- ordered Hf0.5Zr0.5 in P-6m2, No. 187, (11-20) face, 6.4 Å slab: PBE ⟨dNN⟩ 3.013 angstrom, z_max − z_min of the slab's atomic positions 4.524 angstrom, shortest interatomic contact 3.011 angstrom
- BiSb in P2/c, No. 13: PBEsol computed electronic band gap 0.00 eV
- rock salt HfN, (001) face, 11.3 Å slab: PBE surface formation energy 1.44 J/m2
- IrRu in P4/mmm, No. 123: PBE formation energy per atom -0.03 eV/atom
- rutile-type ZrO2 in P42/mnm, (100) surface, 9.8 Å film: PBEsol (remark: doubtful: it includes the strain energy of another functional's geometry) surface formation energy 1.19 J/m2 [expt.: ZrO2 (monoclinic, P21/c): mean surface energy 1.9 J/m² (surface enthalpy, derived from calorimetric data)]
- BN in F-43m, No. 216, (110) face, 7.6 Å slab: LDA ionisation energy 6.82 eV
- SnCdO3 in C2/m, No. 12: PBEsol shortest interatomic contact 1.996 angstrom
- GaIn5PSbAs4 in Cm, No. 8: revPBE computed electronic band gap 0.00 eV
- ordered BiSbSe1.5Te1.5, isolated sheet: PBE conduction band minimum below the vacuum level 4.87 eV
- HfZrN2I2 in R3m, sheet, 2 layers: PBE+D3(BJ) (remark: doubtful) ionisation energy 4.92 eV
- WS2 in Pmn21, sheet, 2 layers: PBE+D3(BJ) work function Φ 5.59 eV [expt.: WS2 (P63/mmc): work function 4.9 eV (monolayer, doped)]
- MnAs in Pnma, No. 62, (100) face, 8.1 Å slab: PBE DOS near EF (about ±0.2 eV) 0.614 states/eV per atom, spin polarization near the Fermi level -17.50 %, maximum local spin moment 3.193 μ_B
- CdZn in P-6m2: PBE DOS near EF (about ±0.2 eV) 0.313 states/eV per atom, average Fermi velocity 12.00 10⁵ m/s
- ordered W0.125Mo0.875N in P2/m, No. 10: PET-OMAD-S (machine-learned potential) Voigt–Reuss–Hill shear modulus 182.0 GPa, isotropic Young's modulus in the Voigt–Reuss–Hill (VRH) scheme 464.9 GPa, isotropic Poisson ratio (VRH) 0.277
- TaNbCN in R3m, (11-20) surface, 7.8 Å film: PBE work function Φ 3.89 eV
- GaScO3 in R3c, No. 161: SevenNet-l3i5+D3(BJ) (machine-learned potential) atomic volume 10.8 Å³/atom